Au3CuSn2Sb2 (P2, monoclinic), 2/2 SL; PET-OMAD-S (machine-learned potential); ΔE_f: -0.10 eV atom⁻¹
Cd4TeSSe2 (Cm), 1 + 1 superlattice; PW91 (remark: doubtful: it includes the strain energy of another functional's geometry); ΔE_f: -0.43 eV atom⁻¹
KTlPb2I6 (C2/m), 2 + 2 superlattice; MACE-MPA-0 (machine-learned potential); ΔE_f: -0.98 eV atom⁻¹
TiSSe, 2D sheet; PET-MAD-S 1.6 (machine-learned potential) (remark: doubtful: it includes the strain energy of another functional's geometry); ΔE_f: -1.39 eV atom⁻¹
WMoSe2S2 (P3m1), 2 + 2 superlattice; PET-OMat-S+D3(BJ) (machine-learned potential); ΔE_f: -0.79 eV atom⁻¹
CdMg3Se2S2 (Pm), 2 + 2 superlattice; TPSS; ΔE_f: -1.21 eV atom⁻¹
CoPtNi (Imm2, orthorhombic); PET-OMat-S (machine-learned potential); ΔE_f: -0.08 eV atom⁻¹
ZnCdSeTe (P3m1, trigonal), 2/2 SL; PET-OMat-S (machine-learned potential); ΔE_f: -0.53 eV atom⁻¹
HfTiSiGe (Pmmm, orthorhombic), 1/1 SL; r2SCAN+rVV10; ΔE_f: -0.48 eV atom⁻¹
BaCdBiF (P4/nmm, tetragonal); PET-MAD-S 1.6 (machine-learned potential); ΔE_f: -1.96 eV atom⁻¹
WS2, sheet; LAK (remark: doubtful: it includes the strain energy of another functional's geometry); ΔE_f: -0.84 eV atom⁻¹
Ge4S4Se3Te (P3m1, trigonal); revPBE+D3(BJ) (remark: doubtful: it includes the strain energy of another functional's geometry); ΔE_f: -0.27 eV atom⁻¹
SrZn2N2 (P-3m1, trigonal); PBE; ΔE_f: -0.27 eV atom⁻¹
CrN (P63/mmc, hexagonal); PBE (remark: doubtful: it includes the strain energy of another functional's geometry); ΔE_f: -0.47 eV atom⁻¹; vs measured: CrN (Fm-3m): formation enthalpy = -121 kJ/mol (298 K)
Na2SiO3 (Cmc21, orthorhombic); PBE (remark: doubtful: it includes the strain energy of another functional's geometry); ΔE_f: -2.28 eV atom⁻¹; vs measured: formation enthalpy = -1554.9 kJ/mol (298 K)
Sn2Ge2SSeTe2 (Pm), 4 + 4 superlattice; rev-vdW-DF2; ΔE_f: -0.26 eV atom⁻¹
In2Ga2Sb3P (Cmm2, orthorhombic), 1/1 SL; LDA; ΔE_f: -0.10 eV atom⁻¹
BaAs2 (P6/mmm, hexagonal); SevenNet-l3i5 (machine-learned potential); ΔE_f: -0.73 eV atom⁻¹
NaLiAs2Se4 (Cm, monoclinic), 2/2 SL; MS2 (remark: doubtful: it includes the strain energy of another functional's geometry); ΔE_f: -0.56 eV atom⁻¹
NbWMo6 (Pmmm, orthorhombic), 2/2 SL; PBE; ΔE_f: -0.05 eV atom⁻¹
Hf3ZrSiCN2 (Pm, monoclinic), 1/1 SL; PBE (remark: doubtful: it includes the strain energy of another functional's geometry); ΔE_f: -1.00 eV atom⁻¹
WAlB MAB phase; r2SCAN; ΔE_f: -0.33 eV atom⁻¹
GeSe2 (P-3m1, trigonal); PBE+D3(BJ); ΔE_f: -0.17 eV atom⁻¹; vs measured: GeSe2 (P21/c): formation enthalpy = -102 kJ/mol (by combustion calorimetry in fluorine)
Ga3As2Bi (I-4m2, tetragonal); r2SCAN+D3(BJ) (remark: doubtful: it includes the strain energy of another functional's geometry); ΔE_f: -0.23 eV atom⁻¹
Cd3ZnS2TeSe (Pm), 3 + 3 superlattice; PET-MAD-S 1.6 (machine-learned potential); ΔE_f: -0.72 eV atom⁻¹
Cs2CdPbBr6 (P4/mmm, tetragonal), 2/2 SL; MS2 (remark: doubtful: it includes the strain energy of another functional's geometry); ΔE_f: -1.39 eV atom⁻¹
Li6O2BrCl (P4/mmm, tetragonal), 1/1 SL; r2SCAN; ΔE_f: -1.98 eV atom⁻¹
Ti2NbVSi3Pd (Pmmm, orthorhombic), 2/2 SL; PET-OMAD-S (machine-learned potential); ΔE_f: -0.55 eV atom⁻¹
Sn2Pb2SSe3 (Pm, monoclinic), 4/4 SL; r2SCAN (remark: doubtful: it includes the strain energy of another functional's geometry); ΔE_f: -0.54 eV atom⁻¹
MgLaScO4 (P4/nmm, tetragonal), 2/2 SL; PBEsol; ΔE_f: -3.11 eV atom⁻¹
LiScSeS (P3m1, trigonal), 2/2 SL; PBEsol; ΔE_f: -1.52 eV atom⁻¹
LiAg3 (I4/mmm, tetragonal); PET-MAD-S 1.6 (machine-learned potential); ΔE_f: -0.11 eV atom⁻¹